InBr2I (P6_3/mmc) by AM05 => hole eff. mass (directional harmonic avg.) 1.442 mₑ
Cu3Ni3Sn2 (Fmmm) by LDA => V/N 12.6 A^3/atom
lead metastannate (R-3c) by HSE06 => calculated lowest direct band-gap energy E_dir 3.885 eV [lab value: PbSnO3 (Fd-3m): band gap = 2.8 eV (powder, UV-vis diffuse reflectance)]
In2Ti2O7 (C2/m), biaxial ε_∥ = -1%, (001) plane by HSE06 => lowest optical phonon frequency at Γ (imaginary shown as negative) 108.7 cm-1
RbBe2F5 (C2), +4.5% [001]/[010] shear strain by HSE06 => calculated lowest direct band-gap energy E_dir 9.316 eV, E_strained − E_unstrained 1.074 meV per atom, shearing stress 0.526 GPa
MoGaO4 (Cmmm) by r2SCAN+rVV10 => calculated band-gap energy 0.00 eV
Ta4AlW5 (P4/mmm), +0.5% biaxial strain in the (001) plane by PBEsol => V/N 16.4 A^3/atom
TiGeO4 (I4_1/a) by PBEsol+SOC (remark: without LO-TO splitting) => maximum zone-center phonon frequency (no LO-TO splitting) 788 cm-1
RbKAu2S2 (Amm2) by HSE06 => calculated band-gap energy 2.94 eV
AlCo2Ga (Fm-3m) by PBEsol => V/N 11.3 A^3/atom
Cd2Zn2SeTe3 (P3m1) by PBEsol => G_H 16.70 GPa, modulus of elasticity (Hill average) 44.70 GPa, C11 66.30 GPa, C12 34.71 GPa, C13 30.99 GPa, C33 90.72 GPa
MgLaPt2Al2 (P-3m1) by LDA => V/N 18.9 A^3/atom
V3Cu2 (I4/mmm), at a pressure of 6 GPa by HSE06 => V/N 12.2 A^3/atom
mercury(II) cyanamide (P2_1/c), uniaxial strain ε = +1.2% along [001] by rVV10 => E_strained − E_unstrained 0.160 meV per atom, uniaxial stress σ (positive in tension) 0.260 GPa
NbRh3 (Pm-3m) by PET-OMat-S (machine-learned potential) => lowest optical phonon frequency at Γ (imaginary shown as negative) 145.6 cm-1
Ba3Sc2Cu2O5S2 (I4/mmm), uniaxial strain ε = -2.25% along [001] by evGW@r2SCAN => calculated lowest direct band-gap energy E_dir 3.175 eV [lab value: unstrained Ba3Sc2Cu2O5S2 (I4/mmm): band gap = 3.27 eV (powder, diffuse reflectance)]
magnesium gallium selenide (R-3m), cell parameters taken from MgAl2Se4 by HSE06+D3 (remark: without LO-TO splitting) => maximum zone-center phonon frequency (no LO-TO splitting) 335 cm-1
Au2ZnAsS4 (I-42m) by r2SCAN => formation energy -0.10 eV atom⁻¹
TiWIr6 (P4/mmm) by PET-OMat-S (machine-learned potential) => G_H 209.0 GPa, modulus of elasticity (Hill average) 516.1 GPa, C11 631.9 GPa, C12 119.1 GPa, C13 220.3 GPa, C33 534.0 GPa
LiSnAs (R-3m), biaxial ε_∥ = -3%, (10-10) plane by r2SCAN => V/N 21.4 A^3/atom
BeCdHg2Te4 (I-4) by GAM => formation energy -0.06 eV atom⁻¹
wurtzite cadmium selenide, ε_biax = +2% in the (10-10) plane, all other strains zero by PBEsol => E_strained − E_unstrained 7.293 meV per atom, average of the two in-plane principal stresses (tension taken as positive) 2.119 GPa
cobalt(II) telluride (P6_3/mmc), cell parameters taken from CrTe by MS-PBEl => DOS near E_F (about ±0.2 eV) 0.923 states/eV per atom, average v_F 3.277 10⁵ m/s, spin polarisation of the electronic states near the Fermi level -13.30 %, maximum local spin moment 1.655 Bohr magnetons
MnPtNi4 (Cmmm), uniaxial strain ε = +1.5% along [100] by SevenNet-l3i5 (machine-learned potential) => lowest optical phonon frequency at Γ (imaginary shown as negative) 116.1 cm-1
SrHfAs2O8 (P-3m1) by r2SCAN+D3(BJ) => V/N 14.9 A^3/atom
ZrTiN2 (P-3m1) by r2SCAN => V/N 10.8 A^3/atom
Ba2TeS (P4/mmm) by PBEsol => calculated band-gap energy 1.58 eV
Fe5Ru (C2/m) by optB86b-vdW => DOS near E_F (about ±0.2 eV) 0.879 states/eV per atom, spin polarisation of the electronic states near the Fermi level 22.50 %, maximum local spin moment 2.472 Bohr magnetons
SnCd3Te4 (I-42m) by AM05 => calculated band-gap energy 0.68 eV
CuSiSO2 (Pmc2_1), at a pressure of 2 GPa by HSE06+D3(BJ) (remark: doubtful) => magnetic moment per atom 0.20 μB per atom
MgGeF6 (Fm-3m), on the lattice of MgTiF6 by HSE06 => calculated lowest direct band-gap energy E_dir 7.907 eV
NaLi3Zr2Se6 (C2) by LAK (remark: doubtful: it includes the strain energy of another functional's geometry) => E_mix (ref. Na2ZrSe3 and Li2ZrSe3, both C2/m) 3.526 meV per atom